First-principles data

Formula	Space group	System	measured	Theory	Remark	Computed energy band gap [eV]
Sb2SSeI2	Pmn21	+5.4% shear strain between [100] and [001]	-	PBE+D3(BJ)	-	1.40
MoWSSe3	P3m1	+1.6% uniaxial strain along [11-20]	-	vdW-DF-cx	-	0.49
ordered Hf0.5Zr0.5Se2	P-3m1	+2.25% biaxial strain in the (0001) plane	-	revPBE	-	0.23
ordered Ga0.875In0.125N	Cmmm	on the lattice of Sc7InN8	-	GGA-PBE	-	0.00
PtRh	R-3m	+1.2% shear strain between [1-100] and [11-20]	-	GGA-PBE	-	0.00
CaN2	I4/mmm	-	-	GGA-PBE	-	0.00
MnCdTe2	R3m	-	MnCdTe2 (alloy, F-43m): band gap = 2.2 eV (293 K, optical absorption edge)	WC	not the ground state; doubtful: the gap is so narrow that the bands may be crossed or inverted	0.13
rhombohedral CsGeCl3	R3m	+0.75% biaxial strain in the (0001) plane	-	WC	-	1.17
ZnCo3N	Pm-3m	spins ferromagnetic	-	RPBE	-	0.00
ordered GeS0.25Se0.75	Pm	+1% uniaxial strain along [001]	GeS0.25Se0.75 (alloy, Pnma): band gap = 1.27 eV (nanostructure, diffuse reflectance)	GW (G0W0@PBE)	-	0.98
Ga3TeSeS	-	sheet, +0.75% biaxial strain in its plane	-	GGA-PBEsol	-	1.55
B20 CoSi	P213	-3% biaxial strain in the (001) plane, other dimensions held	-	PBEsol0	doubtful: the step to a band edge, which was taken from another method's bands, may not hold here	0.87